Calculated properties

| Formula | Symmetry | System | experiment | Method | Remark | Result |
|---|---|---|---|---|---|---|
| ordered YSc$_{0.5}$In$_{0.5}$N$_{2}$ | No. 47 | - | - | TPSS | - | volume per atom 14 Å³/atom |
| ordered SnHf$_{0.5}$Ti$_{0.5}$O$_{3}$ | No. 225 | - | - | PBEsol | - | cell parameter a 7.990 Å; theoretical density 7.290 g/cc; average nearest-neighbor distance ⟨d$_{NN}$⟩ 2.132 Å |
| ordered Mo$_{0.75}$W$_{0.25}$S$_{2}$ | No. 44 | +2% biaxial strain in the (010) plane, other dimensions held | - | r2SCAN+rVV10 | - | theoretical bandgap energy 0.7 eV |
| RuCoNi2 | Cc | +1.2% uniaxial strain along [100] | - | SevenNet-l3i5 (machine-learned potential) | - | strain energy 1.174 meV atom⁻¹; σ$_{uniaxial}$ (tensile > 0) 2.653 GPa |
| ScTaO$_{4}$ | No. 31 | - | - | LDA | - | CBM effective mass 0.86 m_e |
| Ta$_{2}$O$_{5}$ | No. 65 | +2% biaxial strain in the (100) plane | - | PBEsol | without LO-TO splitting | ω$_{max}$(Γ) 822 cm⁻¹ |
| ordered Ga$_{0.5}$Al$_{0.5}$Bi | No. 156 | - | - | PBEsol | - | enthalpy of formation 0.1 eV per atom |
| CdSeO$_{3}$ | No. 62 | +0.8% biaxial strain in the (010) plane | - | PBEsol | - | theoretical lowest direct bandgap 3.373 eV |
| CaSnS$_{2}$ | No. 65 | - | - | PBEsol | - | modulus of rigidity (Hill average) 33.12 GPa; Young's modulus (Voigt–Reuss–Hill average) 84.23 GPa; maximum zone-centre phonon frequency ω$_{max}$ of the modelled cell 238.7 cm⁻¹; Poisson's ratio ν$_{H}$ in the Hill approximation 0.272; polycrystalline longitudinal elastic wave velocity v$_{l}$ 5.137 km/s; polycrystalline transverse sound velocity 2.877 km/s |
| NiAs-type CrSb | - | at 5 GPa | CrSb (P63/mmc) at ambient pressure: volume = 19.88 Å³/atom (diffraction) | MACE-MPA-0 (machine-learned potential) | - | volume per atom 20 Å³/atom |
| ordered SnS$_{0.5}$Se$_{0.5}$ | No. 31 | - | - | LDA | - | lowest optical-branch frequency at the BZ center (negative for an imaginary mode) 35.39 cm⁻¹ |
| LaFe$_{3}$Si$_{2}$ | No. 191 | spins alternating (0001) planes | - | PBE | - | volume per atom 15 Å³/atom |
| YbH$_{2}$ | No. 62 | -2% uniaxial strain along [100] | YbH2 (Pnma): a = 5.875, b = 3.565, c = 6.781 Å (diffraction, on the paper's own axes); unstrained YbH2 (orthorhombic, Pnma): density = 8.09 g/cm³ | PBEsol | - | lattice constant c 6.571 Å; theoretical density 9.168 g/cc; average nearest-neighbor distance ⟨d$_{NN}$⟩ 2.230 Å; shortest Yb–X distance (X in the first shell) 2.169 Å; longest Yb bond length in the first coordination shell 2.495 Å; strain averaged over the two transverse directions 0.395 % |
| PdSi | No. 225 | - | - | r²SCAN | - | near-Fermi-level density of states (DOS, window half-width ≈ 0.2 eV) 0.507 states/eV per atom; average band velocity magnitude at E$_{F}$ 9.967 10⁵ m/s; ΔE (vs. P213 phase) 272.8 meV atom⁻¹ |
| Ba$_{3}$HfTi$_{2}$O$_{9}$ | No. 123 | +6.75% shear strain between [100] and [001] | - | PBEsol | - | strain energy 21.58 meV atom⁻¹; stress in shear 7.761 GPa |
| HfTeO$_{4}$ | No. 65 | - | - | mBJ | - | harmonic average of the effective mass of holes over crystal directions 2.268 m_e |
| BaFe$_{4}$Sb$_{12}$ | No. 204 | - | - | r²SCAN | - | near-Fermi-level density of states (DOS, window half-width ≈ 0.4 eV) 0.384 states/eV per atom; electron spin polarization in an energy window around E$_{F}$ -86.51 %; highest spin magnetic moment among all atomic sites 0.761 μ_B |
| AlN | Fm-3m | -4.5% biaxial strain in the (110) plane, other dimensions held | - | r²SCAN | - | lowest optical-branch frequency at the BZ center (negative for an imaginary mode) 532.5 cm⁻¹ |
| hexagonal-diamond Ge | P63/mmc | -1.6% biaxial strain in the (10-10) plane | - | optB86b-vdW | - | strain energy 5.708 meV atom⁻¹; average in-plane stress (tensile positive) -2.343 GPa |
| LiCrO2 | C2/m | - | - | PBEsol | - | enthalpy of formation -2.1 eV per atom |
| CaFe$_{2}$Nb$_{2}$O$_{9}$ | No. 36 | - | - | r²SCAN | - | magnetization M 0.0 Bohr magnetons per atom |
| ordered WS$_{0.75}$Se$_{1.25}$ | No. 156 | -1% biaxial strain in the (0001) plane | - | HSE06@PBE | - | theoretical bandgap energy 1.3 eV |
| ordered AlP$_{0.5}$Sb$_{0.5}$ | No. 115 | on the lattice of Al2AsSb | - | MACE-MPA-0 (machine-learned potential) | - | modulus of rigidity (Hill average) 31.22 GPa; Young's modulus (Voigt–Reuss–Hill average) 77.38 GPa; c$_{11}$ 94.51 GPa; c$_{12}$ 18.74 GPa; c$_{13}$ 35.06 GPa; c$_{33}$ 78.12 GPa |
| In3AlB2N6 | Cm | on the lattice of Ga3AlB2N6 | - | r²SCAN | - | theoretical lowest direct bandgap 1.377 eV |
| Na2TaNbO6 | P4/mmm | - | - | PBE | doubtful | CBM effective mass 0.41 m_e |
| HfMoP$_{2}$ | No. 44 | -1.6% uniaxial strain along [001] | - | PBE | - | cell parameter a 3.274 Å; b 3.440 Å; lattice constant c 11.39 Å; theoretical density 8.709 g/cc; average nearest-neighbor distance ⟨d$_{NN}$⟩ 2.503 Å; shortest Hf–X distance (X in the first shell) 2.583 Å |
| Sr$_{2}$MnReO$_{6}$ | No. 225 | - | - | PBEsol | doubtful | theoretical density 7.218 g/cc; average nearest-neighbor distance ⟨d$_{NN}$⟩ 2.105 Å; cell parameter a 7.783 Å; avg. NN distance at the Mn site (6 neighbors) 1.950 Å |
| B4N3P | R-3m | +4.5% shear strain between [1-100] and [11-20] | - | GFN1-xTB (tight binding) | - | CBM effective mass 1.05 m_e |
| Cd4MgTe5 | R3m | - | - | PET-MAD-S 1.6 (machine-learned potential) | - | volume per atom 35 Å³/atom |
| GaAlN2 | P3m1 | -2.4% biaxial strain in the (0001) plane, other dimensions held | - | PBE | - | strain energy 20.19 meV atom⁻¹; average in-plane stress (tensile positive) -12.50 GPa |
| Bi$_{5}$SbTe$_{6}$ | No. 156 | - | - | PBE+D3(BJ) | - | cell parameter a 4.402 Å; lattice constant c 23.76 Å; theoretical density 8.048 g/cc; average nearest-neighbor distance ⟨d$_{NN}$⟩ 3.086 Å; shortest Bi–X distance (X in the first shell) 3.059 Å; longest Bi bond length in the first coordination shell 3.250 Å |
| ordered Fe$_{2}$Sb$_{0.5}$As$_{0.5}$ | No. 99 | -3.6% biaxial strain in the (110) plane | - | PBEsol | doubtful | strain energy 29.52 meV atom⁻¹ |